{"formula": "SnGeO₄", "sg": "P2/c", "xc": "DFT (PBEsol)", "remark": "without LO-TO splitting", "highest Γ-point phonon frequency [1/cm]": 756}
{"formula": "Tl3BiSe3", "sg": "R3m", "xc": "r2SCAN meta-GGA", "remark": "without LO-TO splitting", "highest Γ-point phonon frequency [1/cm]": 182}
{"formula": "AuTiSi₂", "sg": "P4/mmm", "xc": "DFT (PBEsol)", "remark": "without LO-TO splitting", "highest Γ-point phonon frequency [1/cm]": 305}
{"formula": "CoRuHfSi", "sg": "F4̄3m", "xc": "MACE-MPA-0 (machine-learned potential)", "remark": "without LO-TO splitting", "highest Γ-point phonon frequency [1/cm]": 273}
{"formula": "Ge₃Pb₆C", "sg": "R3m", "xc": "PET-OMAD-S (machine-learned potential)", "remark": "without LO-TO splitting", "highest Γ-point phonon frequency [1/cm]": 426}
{"formula": "SnInAg₂Sb₂", "sg": "R3m", "xc": "PET-OMat-S (machine-learned potential)", "remark": "without LO-TO splitting", "highest Γ-point phonon frequency [1/cm]": 117}
{"formula": "Cu₂Te₂S", "sg": "C2/m", "case": "on the lattice of Ag2Te2S", "xc": "DFT (PBEsol)", "remark": "doubtful: a control may not isolate what it is meant to, or may not be quite as described; without LO-TO splitting", "highest Γ-point phonon frequency [1/cm]": 234}
{"formula": "W₃Al", "sg": "P4/mmm", "xc": "HISS", "remark": "without LO-TO splitting", "highest Γ-point phonon frequency [1/cm]": 364}
{"formula": "ZnCd₂BeS₄", "sg": "R3m", "xc": "DFT (PBEsol)", "remark": "without LO-TO splitting", "highest Γ-point phonon frequency [1/cm]": 602}
{"formula": "InCuNi₂", "sg": "P4/mmm", "xc": "DFT-LDA", "remark": "without LO-TO splitting", "highest Γ-point phonon frequency [1/cm]": 259}
{"formula": "CrSi2", "sg": "P4/mmm", "xc": "HSE06 hybrid DFT", "remark": "not the ground state; without LO-TO splitting", "highest Γ-point phonon frequency [1/cm]": 506, "observed": "CrSi2 (P6422): highest zone-centre phonon = 456 cm⁻¹ (single crystal, 295 K, circularly polarised Raman)"}
{"formula": "MgGeTeO6", "sg": "P312", "xc": "SevenNet-l3i5+D3(BJ) (machine-learned potential)", "remark": "without LO-TO splitting", "highest Γ-point phonon frequency [1/cm]": 684}
{"formula": "Au₂InSb", "sg": "R3̄m", "case": "+2.4% uniaxial strain along [1-100], other dimensions held", "xc": "PET-OMat-S (machine-learned potential)", "remark": "doubtful: it relaxed to a cell whose proportions differ from the given one's by over 8%; without LO-TO splitting", "highest Γ-point phonon frequency [1/cm]": 95}
{"formula": "SnBr2", "sg": "C2/m", "case": "-0.75% uniaxial strain along [100]", "xc": "rVV10", "remark": "without LO-TO splitting", "highest Γ-point phonon frequency [1/cm]": 153}
{"formula": "AlPtZr", "sg": "P6̄2m", "xc": "WC", "remark": "doubtful: it relaxed to a cell whose proportions differ from the given one's by over 8%; without LO-TO splitting", "highest Γ-point phonon frequency [1/cm]": 351}
{"formula": "HgKRbTe", "sg": "F4̄3m", "xc": "AM05", "remark": "without LO-TO splitting", "highest Γ-point phonon frequency [1/cm]": 111}
{"formula": "Sc2SeS", "sg": "P63/mmc", "xc": "DFT (PBEsol)", "remark": "without LO-TO splitting", "highest Γ-point phonon frequency [1/cm]": 370}
{"formula": "CdCu₂SiSe₂Te₂", "sg": "C2", "xc": "PET-MAD-S 1.6 (machine-learned potential)", "remark": "without LO-TO splitting", "highest Γ-point phonon frequency [1/cm]": 375}
{"formula": "AgHg2BTe4", "sg": "I-4", "xc": "r2SCAN meta-GGA", "remark": "without LO-TO splitting", "highest Γ-point phonon frequency [1/cm]": 487}
{"formula": "Ga₂In₃As₅", "sg": "R3m", "case": "-1.5% biaxial strain in the (0001) plane", "xc": "r2SCAN meta-GGA", "remark": "without LO-TO splitting", "highest Γ-point phonon frequency [1/cm]": 267, "observed": "unstrained In0.6Ga0.4As (alloy, F-43m): highest zone-centre phonon = 255 cm⁻¹ (far-infrared reflectivity)"}
{"formula": "MgY2Zn", "sg": "Fm-3m", "xc": "MACE-MPA-0 (machine-learned potential)", "remark": "without LO-TO splitting", "highest Γ-point phonon frequency [1/cm]": 213}
{"formula": "L12 Mn3Ge", "sg": "Pm-3m", "case": "+2% biaxial strain in the (001) plane", "xc": "r2SCAN meta-GGA", "remark": "doubtful; without LO-TO splitting", "highest Γ-point phonon frequency [1/cm]": 264}
{"formula": "Pb₂Mg₂S₃Se", "sg": "R3m", "xc": "HSE06 hybrid DFT", "remark": "without LO-TO splitting", "highest Γ-point phonon frequency [1/cm]": 335}
{"formula": "GeS", "sg": "P3m1", "xc": "optB86b-vdW", "remark": "without LO-TO splitting", "highest Γ-point phonon frequency [1/cm]": 341}